According to optB88-vdW, chromium sesquioxide (Cr2O3) (space group R-3c) has an atomic volume of 10 Å3/atom. In experiments on it, the volume is 9.64 Å³/atom (diffraction).